Calculated properties

r2SCAN+U gives vanadium sesquioxide (space group P-1) a V/N of 10 Å³ per atom. Measurements on V2O3 (R-3c) find a volume of 9.88 Å³/atom (diffraction). r²SCAN gives Tl5Si2 (space group Pmm2) a V/N of 27 Å³ per atom. r²SCAN gives Ca7La2Y2O9 (space group I4/mmm) a V/N of 16 Å³ per atom. r²SCAN predicts that MgInZrN3 (space group P2_1/m) has a V/N of 12 Å³ per atom. r2SCANh gives Nb7O8 (space group Cmmm) a V/N of 12 Å³ per atom. r²SCAN gives YMo2Mn (space group I4/mmm) a V/N of 19 Å³ per atom. r²SCAN gives LiPt2Al (space group I4/mmm) a V/N of 13 Å³ per atom. r²SCAN gives LaGaO2 (space group P2_1) a V/N of 17 Å³ per atom. r2SCAN+rVV10 predicts that Mg2CoSe3 (space group Cmc2_1) has a V/N of 25 Å³ per atom. r2SCAN+rVV10 gives GaNbMoO7 (space group P1) a V/N of 11 Å³ per atom. r2SCAN+rVV10 predicts that Cd2Ga3P3Se2 (space group Imm2) has a V/N of 23 Å³ per atom. r2SCAN+U gives bismuth nickel manganese oxide (space group R3) a V/N of 12 Å³ per atom.